With GGA-PBEsol, we obtain for a sheet of PbGeCTe (+2% biaxial strain in its plane) (remark: doubtful) a WF of 3.5 eV.

With GGA-PBE, we obtain for B2 AuZn (Pm3̄m) (at 4 GPa) (remark: without LO-TO splitting) a maximum zone-center phonon frequency (no LO-TO splitting) of 144 cm^-1.

Calculations on cesium fluorosilicate (Fm3̄m) (at 10 GPa) with GGA-PBEsol yield a unit-cell parameter a of 8.123 Å, a mass density of 5.056 g/cm3, an average nearest-neighbor distance ⟨dNN⟩ of 1.970 Å, a d_min(Cs–first shell) of 2.890 Å, a longest Cs bond length in the first coordination shell of 2.890 Å and a volumetric change of -22.28 %. When Cs2SiF6 (Fm-3m) at ambient pressure is measured, a = 8.864 Å (single crystal, 200 K, single-crystal X-ray diffraction).

With HSE06@PBE, we obtain for an ultrathin sheet of AlBAs₂ a calculated band gap Eg of 2.2 eV.

Calculations on GaAlBN3 (P3m1) (at 4.5 GPa) with GLLB-SC yield a hole effective mass (harmonic mean over directions) of 0.793 mₑ.

Calculations on Al₃PAsSb (P3m1) with PET-OMat-S (machine-learned potential) yield a lowest optical-branch frequency at the BZ center (negative for an imaginary mode) of 52.80 cm^-1.

Calculations on ReRu (P3m1) with r²SCAN yield a DOS near EF (about ±0.2 eV) of 0.704 states/eV per atom.

With revPBE, we obtain for Rb₂CuSbCl₆ (P3̄m1) (at 3 GPa) a calculated smallest direct gap of 1.767 eV.

Calculations on manganese antimonide (P6₃/mmc) (from an initial WZ structure) with GGA-PBEsol yield a DOS near EF (about ±0.4 eV) of 0.723 states/eV per atom, a spin polarization near the Fermi level of -10.82 %, a maximum local spin moment of 3.618 μ_B and a total energy with respect to the P63/mmc structure of 373.6 meV/atom. Measurements on it find an ordered moment of 3.3 μB (powder, for Mn, 293 K, form factor extrapolated to H = 0, neutron diffraction).

With PET-OMAD-S (machine-learned potential), we obtain for TaNb₂WC₄ (R3m) an E_form of -0.4 eV/atom.

Calculations on K2NaCl3 (P-3m1) (+1.2% biaxial strain in the (0001) plane) with GGA-PBE (remark: without LO-TO splitting) yield a maximum zone-center phonon frequency (no LO-TO splitting) of 192 cm^-1.

With SevenNet-0 (machine-learned potential), we obtain for potassium hexafluorostannate(IV) (P3̄m1) a mean atomic volume of 17 Å³ per atom.

Calculations on SnSi3C4 (P3m1) (+1% biaxial strain in the (0001) plane) with GFN1-xTB (tight binding) yield a mean atomic volume of 12 Å³ per atom.

With GGA-PBEsol, we obtain for Nb₂ZrTiO₈ (Pmm2) a magnetic moment of 0.0 μB per atom.

With GGA-PBE, we obtain for FeCoNi₂ (I4̄m2) a magnetic moment of 1.4 μB per atom.

Calculations on ZrTiPd2Si4 (Pm) (+2% biaxial strain in the (100) plane, other dimensions held) with SCAN yield a DOS near EF (about ±0.2 eV) of 0.277 states/eV per atom.

With GGA-PBE, we obtain for stannite-type copper manganese tin sulfide a DOS near EF (about ±0.2 eV) of 0.116 states/eV per atom, a spin polarization near the Fermi level of 18.27 % and a maximum local spin moment of 4.114 μ_B. In experiments on it, the ordered moment is 4.28 μB (for Mn, at 2 K, by neutron diffraction, on a single crystal).

Calculations on HfSi₄C₅ (P3m1) with PET-OMat-S (machine-learned potential) yield an E_form of -0.1 eV/atom.

Calculations on Na₃WN₃ (Cc) (+1.5% biaxial strain parallel to (010)) with r²SCAN yield an average electron effective mass of 0.73 mₑ.

With vdW-DF, we obtain for MgCu₂ZnO₄ (Pm) (at the lattice parameters of MgCd₂ZnO₄) a magnetic moment of 0.0 μB per atom.

Calculations on ordered Al₀.₅Ga₀.₅N (P3m1) (at 3 GPa) with RPBE yield a mean atomic volume of 11 Å³ per atom.

With optB86b-vdW, we obtain for W₂CoPt (Pmm2) a DOS near EF (about ±0.2 eV) of 0.588 states/eV per atom and an avg. Fermi velocity vF of 4.394 10⁵ m/s.

Calculations on Mo₂Re₂S₇Se (P3m1) (+4.5% biaxial strain parallel to (0001)) with PBE+D3(BJ) yield a strain along the (0001) plane normal of -2.436 %.

Calculations on Mg₄Cd₃O₇ (R3̄m) with SevenNet-l3i5 (machine-learned potential) yield a mean atomic volume of 11 Å³ per atom.